Calculated properties

## Ba2Au3InGa4 (P-4m2, no. 115), neutral Au-site vacancy (5-fold site), 30-atom supercell
r2SCAN results
average outward displacement of the defect's nearest neighbors: -0.116 Å
largest displacement of a host atom: 0.357 Å

## MgAuCuO4 (Imma), Na substituting for Mg, 1 in 4
r2SCAN results
cell parameter a: 5.437 Å
lattice parameter b: 5.841 Å
unit-cell parameter c: 12.12 Å
mean distance between the dopant and its 4 nearest neighbours: 2.200 Å
change in average atomic volume: 3.095 %

## Ca2Al2O5 (Ima2), Ga substituting for Al (6-fold site), 1 in 8
r²SCAN+D3(BJ) results
remark: doubtful: it includes the strain energy of another functional's geometry
substitution energy E_sub: 3.22 eV

## wurtzite-stannite Ag2ZnSiS4(110) surface, 10.0 Å thick
HSE06 results
calculated VBM–CBM gap: 3.09 eV
experiment: bulk Ag2ZnSiS4 (Pc): optical gap 3.28 eV (at an unstated temperature, by diffuse reflectance spectroscopy)

## Ca3Ag7Zn2 (R-3m, no. 166)
MACE-MPA-0 (machine-learned potential) results
GH: 18.65 GPa
Young's modulus (Voigt–Reuss–Hill average): 49.72 GPa
Poisson's ratio (Hill): 0.333
isotropic aggregate VP: 3.401 km/s
speed of sound (shear waves, polycrystal): 1.702 km/s
θD from the mean sound velocity: 204.1 K

## Ti4TaAl5 (P2/m, no. 10), neutral Al-site vacancy (site 1 of 3), 30-atom supercell
r²SCAN+SOC results
density of states N(E) averaged over approximately EF ± 0.4 eV: 0.761 states/eV per atom

## IrNi14Ga (Amm2, no. 38), neutral Ir antisite on the Ni site (site 6 of 7), relative to the pure elements, supercell of 48 atoms
vdW-DF2 results
remark: doubtful: it includes the strain energy of another functional's geometry
energy of formation: 1.30 eV

## CrFeSi(110) surface (F-43m, no. 216), 9.4 Å thick
LDA results
WF: 4.89 eV

## Fr2GeP2 (Ibam)
HSE06 results
cell parameter a: 7.764 Å
lattice parameter b: 14.63 Å
unit-cell parameter c: 6.423 Å

## Ba3Ti2SnO9 (P-3m1, no. 164), neutral O-site vacancy (next to 1 Sn and 1 Ti), relative to the pure elements, supercell of 30 atoms
r2SCAN results
energy of formation: 4.27 eV

## La4YAu5(110) surface (P4/mmm, no. 123), 7.8 Å thick
r2SCAN results
WF: 2.95 eV

## Cu2CdGeSe2Te2 (C2, no. 5)
PBE0 results
remark: doubtful
calculated width of the largest electronic gap close to EF: 1.370 eV

## PtAl4Ge(101) surface (P4/mmm, no. 123), 6.9 Å thick
LDA results
calculated VBM–CBM gap: 0.00 eV

## MnPdAl2(110) surface (P4/mmm, no. 123), 4.0 Å thick
optB86b-vdW+SOC results
remark: doubtful: it includes the strain energy of another functional's geometry
surface energy per unit area: 1.81 J/m2

## Hf3Ta2S2Se8 (Cm, no. 8), 2D form, thickness of 2 layers
SG4 results
WF: 5.11 eV

## SrMgAl4(10-10) surface (P6/mmm, no. 191), 12.0 Å thick
optB88-vdW results
remark: doubtful
density of states N(E) averaged over approximately EF ± 0.2 eV: 0.406 states/eV per atom